Computed values

In the lab, bulk Nb (Im-3m) shows a band gap of 0 eV (a metal, no gap). DFT (PBE) predicts that the (111) face of Nb (columbium) (8.6 Å thick film) has a calculated E_gap of 0.0 eV.
HSE06 hybrid DFT predicts that In3PAsSb(100) surface in No. 44 (10.9 Å thick film) has a calculated E_gap of 1.1 eV.
PW91 gives B2NP(11-20) surface in No. 160 (5.8 Å thick film) a calculated E_gap of 1.2 eV.
HSE06@PBE predicts that a 2D sheet of SnHf2S6 in No. 12 (1 monolayer) has a calculated E_gap of 2.0 eV.
DFT (PBE) predicts that ordered Si0.5Ge0.125Sn0.375 in No. 6 has a calculated E_gap of 0.0 eV.
HSE06@PBE predicts that a (110) film of LiI (about 11 Å thick) has a calculated E_gap of 4.5 eV.
r2SCAN meta-GGA gives the (001) surface of Ga2Al2GeO8 in C2/m (15.2 Å film) a calculated E_gap of 2.2 eV.
DFT (PBEsol) predicts that ordered Li2TiSi0.5Ge0.5O5 in No. 115 has a calculated E_gap of 3.5 eV.
rSCAN predicts that ordered AlP0.5Sb0.5 in No. 160 has a calculated E_gap of 0.8 eV.
DFT (PBE) gives hexagonal manganese monoantimonide(11-20) surface (4.1 Å thick film) a calculated E_gap of 0.0 eV.
In experiments on PtSe2 (P-3m1), the band gap is 1.1 eV (film, 2 layers, 77 K, scanning tunnelling spectroscopy). rev-vdW-DF2 gives a sheet of 1T-PtSe2 in P-3m1 (2 layers) a calculated E_gap of 0.2 eV.
PBE+D3(BJ) gives As2SSeBrCl in No. 6 a calculated E_gap of 1.2 eV.